DFT results

NiFe [P-6m2]; EAM (force field); volume per atom: 11.3 Å³ per atom; vs measured: NiFe (P4/mmm): volume = 11.49 Å³/atom (diffraction)
tin cadmium selenide (SnCdSe2), freestanding sheet; PBE (remark: doubtful); VBM depth below vacuum: 5.50 eV
Ta2S5 [Pbam]; PBEsol; volume per atom: 25.5 Å³ per atom
magnesium aluminum nitride (Mg3Al2N4) [C2/c], +3% uniaxial strain along [001], other dimensions held; PBE; computed smallest direct gap: 2.440 eV
VTi3Si2Ge2 [Pmmm]; PET-MAD-S 1.6 (machine-learned potential); min. optical phonon freq. at Γ (imag. as negative): -40.17 1/cm
Na2Zn2CSe [P4mm], +1.2% uniaxial strain along [001]; vdW-DF-cx; electron effective mass m*: 0.12 m_e
RuPtCu2Al8 [C222], -2.25% biaxial strain in the (001) plane; TPSS; DOS within ~0.4 eV of E_F: 0.404 states/eV per atom
SnGeGaSb3Te8 [Pm]; PET-MAD-S 1.6 (machine-learned potential) (remark: doubtful: it includes the strain energy of another functional's geometry); heat of formation: -0.04 eV per atom
magnesium zinc oxide (MgZn4O5) [P3m1], P3m1 order with 10% unlike pairs; PBEsol; heat of formation: -1.73 eV per atom
Co2PBr [P-6m2], -1% biaxial strain in the (0001) plane; PBE; computed bandgap: 0.00 eV
HfZr5Au2Ag intermetallic [Fmm2], +3% biaxial strain in the (001) plane; r2SCAN; DOS within ~0.2 eV of E_F: 0.540 states/eV per atom; strain energy per atom: 12.66 meV per atom; average of the two in-plane principal stresses (tension taken as positive): 3.222 GPa
scandium indium yttrium nitride (Sc2InY2N5) [Immm]; PBE; computed bandgap: 0.64 eV
scandium gallium oxide (ScGaO3) [C2/m]; PBEsol (remark: doubtful); harmonic average of the effective mass of holes over crystal directions: 2.086 m_e
Pb2P2O7 (lead pyrophosphate) [P21/c], +3% biaxial strain in the (001) plane; PBE; volume per atom: 17.9 Å³ per atom; vs measured: unstrained Pb2P2O7 (P-1): volume = 13.86 Å³/atom (diffraction)
Ga3Al2As4Sb [R3m], +1.6% biaxial strain in the (0001) plane; PBEsol; volume per atom: 24.5 Å³ per atom
cesium manganese cobalt fluoride (Cs4MnCo3F12) [C2/m]; PBE+U; volume per atom: 17.3 Å³ per atom
anatase hafnium oxide; PBEsol (remark: doubtful); energy relative to the Pca21 phase: 17.77 meV per atom
titanium molybdenum nitride (TiMoN2) [Pmm2]; r2SCAN; min. optical phonon freq. at Γ (imag. as negative): 256.7 1/cm
ScNbMo2Fe2 intermetallic [Imm2], -1% uniaxial strain along [010]; PW91; DOS within ~0.2 eV of E_F: 1.146 states/eV per atom; strain energy per atom: 1.164 meV per atom; applied uniaxial stress (σ > 0 for tension): -2.239 GPa
palladium tin antimonide (PdSnSb2) [R3m]; LDA; DOS within ~0.2 eV of E_F: 0.408 states/eV per atom; mean Fermi velocity ⟨v_F⟩: 7.153 10⁵ m/s
Cs2IrCl6 (cesium hexachloroiridate(IV)) [Fm-3m]; PW91; magnetic moment per atom: 0.11 μB/atom
Cr2OTeI2 [Pmm2]; r2SCAN (remark: doubtful: it includes the strain energy of another functional's geometry); heat of formation: -0.70 eV per atom
calcite-type cobalt carbonate; optB88-vdW; magnetic moment per atom: 0.00 μB/atom
ScInN2 [C2/m], -1% biaxial strain in the (001) plane; PBEsol; longest Sc–X distance (X = first-shell neighbor): 2.295 angstrom; strain perpendicular to the (001) plane: 0.808 %